DFT results

Compound	Symmetry	System	Functional	Remark	top zone-centre optical mode [cm^-1]	expt.
In2SeS	P-6m2	-	PBE+D3(BJ)	without LO-TO splitting	274	-
tungsten chromium boride WCr<sub>2</sub>B<sub>3</sub>	C2/m	-	SevenNet-0 (machine-learned potential)	without LO-TO splitting	770	-
TaMn2B6	P6/mmm	-	MACE-MPA-0 (machine-learned potential)	without LO-TO splitting	903	-
magnesium silver nitride MgAgN	F-43m	-	PET-OMat-S (machine-learned potential)	without LO-TO splitting	223	-
manganese zinc telluride MnZnTe<sub>2</sub>	P-3m1	-	optB88-vdW	not the ground state; without LO-TO splitting	160	-
Na-Au-Ag-Zn compound Na<sub>2</sub>AuAgZn<sub>2</sub>	P-6m2	-	SevenNet-l3i5 (machine-learned potential)	doubtful: it relaxed to a cell whose proportions differ from the given one's by over 8%; without LO-TO splitting	234	-
perovskite Ti<sub>3</sub>AlC	-	-	SevenNet-l3i5 (machine-learned potential)	without LO-TO splitting	596	-
indium aluminum nitride InAlN<sub>2</sub>	P3m1	+1% biaxial strain in the (0001) plane	PET-OMat-S (machine-learned potential)	without LO-TO splitting	685	-
beta-GaN	-	+2.4% biaxial strain in the (001) plane, other dimensions held	DFT (PBEsol)	without LO-TO splitting	498	unstrained GaN (F-43m): highest zone-centre phonon = 552 cm⁻¹
GeSb2S2Te2	-	sheet, +0.8% biaxial strain in its plane	rVV10	without LO-TO splitting	226	-
SiGe<sub>7</sub>	P3m1	-1.5% uniaxial strain along [0001]	DFT-LDA	without LO-TO splitting	393	-
BaAl2ZrO6	I-42m	-	SevenNet-l3i5 (machine-learned potential)	without LO-TO splitting	667	-